Computed values

- Zn5S2SeTe2 (space group Cm): GW (G0W0 from r²SCAN) computed lowest direct bandgap 2.264 eV
- Pb2CdSnTe4 (space group R3m), under uniaxial strain of +2% in the [0001] direction, other dimensions fixed: DFT (PBEsol) (remark: doubtful: the gap is so narrow that the bands may be crossed or inverted) computed lowest direct bandgap 0.530 eV
- Cs2NaGaH6 (space group Fm-3m), lattice fixed to that of Cs2NaInH6: LDA (VWN) computed lowest direct bandgap 1.008 eV
- HgO (space group P3221): HSE06+D3 (remark: doubtful: two programs disagree under rVV10) computed lowest direct bandgap 2.812 eV
- Cs2PbI4 (space group C2/m): r²SCAN+SOC computed lowest direct bandgap 2.312 eV
- KLiTe (space group P4/nmm): LC-ωPBE computed lowest direct bandgap 7.842 eV
- lithium peroxide (space group C2/m): HSE06 hybrid DFT computed lowest direct bandgap 5.267 eV; vs experiment: LiO (P63/mmc): optical gap 3.0 eV (powder, 295 K, UV/Vis diffuse reflectance)
- Ga3AsP2 (space group Cmc21): B3LYP computed lowest direct bandgap 2.204 eV
- wurtzite magnesium telluride (space group P63mc), +1.5% biaxial (0001) strain at constant perpendicular cell length: HSE06 hybrid DFT computed lowest direct bandgap 3.109 eV, strain energy E_s 3.912 meV atom⁻¹, mean biaxial stress (tension positive) 1.231 GPa; vs experiment: unstrained MgTe (β, wurtzite, P63mc): band gap 3.49 eV (direct)
- NaScSTe (space group Cc): DD-r²SCANH computed lowest direct bandgap 3.024 eV
- MgCd2Zn2O5 (space group R3m): HSE06 hybrid DFT computed lowest direct bandgap 1.778 eV
- Na2CdGeTe2Se2 (space group C2): PBE0 computed lowest direct bandgap 2.291 eV
- Al2SeS (space group Cm): HSE06+D3(BJ) computed lowest direct bandgap 3.088 eV, hole eff. mass (directional harmonic avg.) 0.490 m_e
- CaAlSnH (space group P3m1): HSE06 hybrid DFT computed lowest direct bandgap 1.698 eV, hole eff. mass (directional harmonic avg.) 0.170 m_e
- ZnTiIrGa (space group F-43m), lattice fixed to that of MgTiIrGa: LC-ωPBE computed lowest direct bandgap 5.187 eV
- stannite Ag2CdGeSe4 (space group I-42m): HSE06 hybrid DFT computed lowest direct bandgap 0.846 eV, hole eff. mass (directional harmonic avg.) 0.239 m_e
- wurtzite-derived Mg2PN3, +1% (100) biaxial strain: DD-r²SCANH computed lowest direct bandgap 6.801 eV
- Al2Se3 (space group Cc), -1% biaxial strain in the (001) plane: HSE06 hybrid DFT computed lowest direct bandgap 2.936 eV, strain energy E_s 1.000 meV atom⁻¹, mean biaxial stress (tension positive) -0.651 GPa; vs experiment: unstrained Al2Se3 (α, monoclinic, Cc): band gap 3.1 eV
- Li5HF4 (space group R-3m): r²SCAN+rVV10 computed lowest direct bandgap 6.478 eV
- In2Al3As3P2 (space group Imm2), at 8 GPa: TASK computed lowest direct bandgap 2.040 eV
- Al3GaS4Se2 (space group Cm): HSE06 hybrid DFT computed lowest direct bandgap 3.680 eV
- ZnGeN2 (space group R-3m), on the lattice of ZnSiN2: DD-RSH-CAM computed lowest direct bandgap 3.694 eV; vs experiment: unstrained ZnGeN2 (Pna21): band gap 3.4 eV (direct)
- β′-molybdenum trioxide, -2% (001) biaxial strain: DD-r²SCANH computed lowest direct bandgap 3.084 eV; vs experiment: MoO3 (orthorhombic alpha-MoO3, Pnma): smallest direct gap 3.2 eV (nanostructure, diffuse reflectance spectroscopy)
- YAgSeS (space group P3m1), +1% biaxial strain in the (0001) plane: r2SCAN meta-GGA computed lowest direct bandgap 2.168 eV
- Na2ScO6Br (space group R-3), on the lattice of Na2ScO6I: DD-r²SCANH computed lowest direct bandgap 3.501 eV
- silica (space group Ibam), -2.4% (010) biaxial strain: HSE06 hybrid DFT computed lowest direct bandgap 7.812 eV; vs experiment: unstrained SiO2 (P42/mnm): optical gap 8.75 eV (single crystal, 290 K, optical absorption threshold)
- Ca3SbBr3 (space group Pm-3m): DD-r²SCANH computed lowest direct bandgap 3.071 eV
- wurtzite boron nitride, shear strain of +2.25% between the [11-20] and [1-100] directions: DD-r²SCANH computed lowest direct bandgap 10.77 eV; vs experiment: BN (hexagonal (h-BN), P63/mmc): smallest direct gap 6.4 eV (film, 300 K, photocurrent spectroscopy)
- CdSnF6 (space group P312), lattice fixed to that of MgSnF6: PBEsol+D3(BJ) computed lowest direct bandgap 4.142 eV
- KTlO2 (space group P-3m1), lattice fixed to that of KInO2: DD-r²SCANH computed lowest direct bandgap 3.197 eV
- PbHg4Te5 (space group Imm2): HSE06 hybrid DFT computed lowest direct bandgap 1.154 eV
- Sr4TeSe3 (space group R-3m): GW (G0W0 from r²SCAN) computed lowest direct bandgap 3.801 eV